formula  symmetry  system  measured  theory  remark  result
rhombohedral NiO  R-3m  bismuth-on-nickel substitution, 1-in-14 doping, with -3% equibiaxial strain parallel to (0001)  undoped NiO (R-3m): band gap = 3.5 eV (4 K, optical reflectivity)  PBEsol0  doubtful: the moment doesn't fit the electron count, so bands are partly filled on this k-mesh  calculated largest gap near EF 3.080 eV; calculated energy gap between occupied and unoccupied states 0.000 eV; net spin magnetisation per cell 2.5 μB; highest spin magnetic moment among all atomic sites 1.636 μB
tetragonal ordered In0.5Al0.5P  P-4m2  tin-on-aluminum substitution, on 1 of 8 sublattice sites  In0.5Al0.5P (alloy, F-43m): smallest direct gap = 2.69 eV (film, 5 K)  mBJ  -  calculated largest gap near EF 1.998 eV; calculated energy gap between occupied and unoccupied states 0.000 eV
monoclinic ordered In0.75Al0.25N  Pm  -  -  HSE06@PBE  -  calculated largest gap near EF 1.334 eV; calculated energy gap between occupied and unoccupied states 1.334 eV
monoclinic MnCl2  C2/m  oxygen-on-chlorine substitution, on 1 of 24 sublattice sites  -  HSE03  -  calculated largest gap near EF 2.253 eV; calculated energy gap between occupied and unoccupied states 1.670 eV; net spin magnetisation per cell 1 μB; highest spin magnetic moment among all atomic sites 4.492 μB
tetragonal ordered AlP0.4As0.6  I-4m2  germanium-on-aluminum substitution (next to 4 As), on 1 of 15 sublattice sites  -  DFT (LDA)  -  calculated largest gap near EF 1.252 eV; calculated energy gap between occupied and unoccupied states 0.000 eV
rhombohedral ordered Mg0.4Zn0.6O  R3m  neutral zinc antisite on the magnesium site (site 2 of 2), calculated in a cell of 30 atoms  Mg0.4Zn0.6O (alloy, wurtzite, P63mc): optical gap = 4.35 eV (film, 298 K, approximate, excitonic absorption edge, barrier layers, optical transmittance)  WC  -  calculated largest gap near EF 1.218 eV; calculated energy gap between occupied and unoccupied states 1.218 eV
ordered In0.5Ga0.5Se0.5Te0.5  -  neutral selenium antisite on the tellurium site in a sheet, calculated in a cell of 36 atoms  -  HSE06@PBE  -  calculated largest gap near EF 1.308 eV; calculated energy gap between occupied and unoccupied states 1.308 eV
trigonal ScGa2N3  P3m1  neutral interstitial lithium atom, calculated in a cell of 48 atoms  -  DFT (LDA)  doubtful: the moment doesn't fit the electron count, so bands are partly filled on this k-mesh  calculated largest gap near EF 2.325 eV; calculated energy gap between occupied and unoccupied states 0.000 eV
tetragonal ordered Mo0.5W0.5O3  P4mm  -  -  HSE06@PBE  -  calculated largest gap near EF 1.793 eV; calculated energy gap between occupied and unoccupied states 1.793 eV
rhombohedral Ga5InN6  R3  zinc-on-gallium substitution (site 2 of 3), x_Zn = 10%  -  WC  -  calculated largest gap near EF 1.226 eV; calculated energy gap between occupied and unoccupied states 0.000 eV
tetragonal ordered Si2.5Ge0.5C2  I-4  neutral germanium vacancy, calculated in a cell of 40 atoms  -  HSE06@PBE  -  calculated largest gap near EF 1.063 eV; calculated energy gap between occupied and unoccupied states 1.063 eV
rhombohedral ordered Ba0.5Sr0.5O  R-3m  -  -  DFT (LDA)  -  calculated largest gap near EF 2.294 eV; calculated energy gap between occupied and unoccupied states 2.294 eV
triclinic ordered Sb2Se0.5S2.5  P1  neutral sulfur vacancy (site 2 of 5), calculated in a cell of 30 atoms  -  HSE06@PBE  -  calculated largest gap near EF 0.536 eV; calculated energy gap between occupied and unoccupied states 0.536 eV
trigonal Mg6S4TeSe  P3  -  -  DFT-r2SCAN  -  calculated largest gap near EF 3.401 eV; calculated energy gap between occupied and unoccupied states 3.401 eV
SiGe5N8  I-4  neutral Si-on-Ge antisite (site 2 of 2), 28-atom cell  -  DFT-PBEsol  -  calculated largest gap near EF 2.123 eV; calculated energy gap between occupied and unoccupied states 2.123 eV
tetragonal ordered Hf0.5Zr0.5O2  P-42_1m  -  -  DFT-PBE  -  calculated largest gap near EF 3.830 eV; calculated energy gap between occupied and unoccupied states 3.830 eV